DFT results

compound; space group; method; remark; result; experimental value
SrBaO₈; C2; GGA-PBEsol; -; "average DOS within approximately ±0.4 eV of the Fermi level 1.011 states/eV per atom; Voigt–Reuss–Hill shear modulus 17.67 GPa; VRH Young's modulus 48.16 GPa; Γ-point frequency of the computational cell's topmost phonon branch 1211 1/cm; alloy formation enthalpy from the C2/c parent compounds BaO₄ and SrO₄ 8.881 meV/atom; Poisson's ratio (Voigt–Reuss–Hill average) 0.363"; -
AlY₃N; Pm-3m; vdW-DF3-opt2; -; "average DOS within approximately ±0.4 eV of the Fermi level 0.388 states/eV per atom; Γ-point frequency of the computational cell's topmost phonon branch 433.5 1/cm"; -
Al₂Ag₄YGd₅; I4/mmm; r²SCAN; -; "average DOS within approximately ±0.4 eV of the Fermi level 0.706 states/eV per atom; spin polarization around the Fermi energy 23.08 %; Γ-point frequency of the computational cell's topmost phonon branch 241.8 1/cm; max. atomic spin moment m_s 7.298 μB; alloy formation enthalpy from the P4/mmm parent compounds Y₃Ag₂Al and Gd₃Ag₂Al 0.418 meV/atom"; -
BaRh2GaP; Fmm2; BLYP; -; average DOS within approximately ±0.4 eV of the Fermi level 0.304 states/eV per atom; -
CoPt; Pmma; PBEsol+SOC; not the ground state; "average DOS within approximately ±0.4 eV of the Fermi level 1.499 states/eV per atom; max. atomic spin moment m_s 1.870 μB; maximum absolute local orbital moment 0.058 μB"; CoPt (P4/mmm): ordered moment = 1.7 μB (powder, for Co, neutron diffraction)
AuCu3-type Pb₃La; -; r²SCAN; -; "average DOS within approximately ±0.4 eV of the Fermi level 0.564 states/eV per atom; Voigt–Reuss–Hill shear modulus 23.53 GPa; VRH Young's modulus 61.40 GPa; elastic stiffness coefficient c11 74.76 GPa; elastic stiffness coefficient c12 41.31 GPa; elastic stiffness coefficient c44 29.57 GPa"; -
TiPtNiZn; F222; GGA-PBEsol; doubtful: the average over energy may be far from the value at the Fermi level itself, and can even change the other way; average DOS within approximately ±0.4 eV of the Fermi level 0.678 states/eV per atom; -
Fe₅Ti; Cmmm; AM05; doubtful; "average DOS within approximately ±0.4 eV of the Fermi level 0.783 states/eV per atom; spin polarization around the Fermi energy -9.22 %; max. atomic spin moment m_s 2.234 μB"; -
Pt₂FeMg; P4/mmm; LDA; -; "average DOS within approximately ±0.4 eV of the Fermi level 0.624 states/eV per atom; spin polarization around the Fermi energy -45.36 %; max. atomic spin moment m_s 2.903 μB"; -
Nb₂Ti₂SeS; Imma; optB88-vdW; -; average DOS within approximately ±0.4 eV of the Fermi level 0.686 states/eV per atom; -
Zr₃C₂P; P6₃/mmc; revTPSS; -; average DOS within approximately ±0.4 eV of the Fermi level 0.288 states/eV per atom; -
C₂GeSi₉; P3m1; WC; -; average DOS within approximately ±0.4 eV of the Fermi level 0.124 states/eV per atom; -
Ti2BiSb3; Fmm2; HSE; -; average DOS within approximately ±0.4 eV of the Fermi level 0.290 states/eV per atom; -
Fe2Mn5CoAl4; I4mm; r2SCAN+rVV10; -; "average DOS within approximately ±0.4 eV of the Fermi level 0.535 states/eV per atom; spin polarization around the Fermi energy -29.03 %; max. atomic spin moment m_s 3.459 μB; alloy formation enthalpy from the P4/mmm parent compounds FeCo₃Al₂ and FeMn₃Al₂ 25.26 meV/atom"; -
Ta2Nb; C2/m; HSE; -; average DOS within approximately ±0.4 eV of the Fermi level 1.117 states/eV per atom; -
TaS; P63/mmc; optPBE-vdW; -; "average DOS within approximately ±0.4 eV of the Fermi level 0.602 states/eV per atom; Γ-point frequency of the computational cell's topmost phonon branch 359.5 1/cm"; -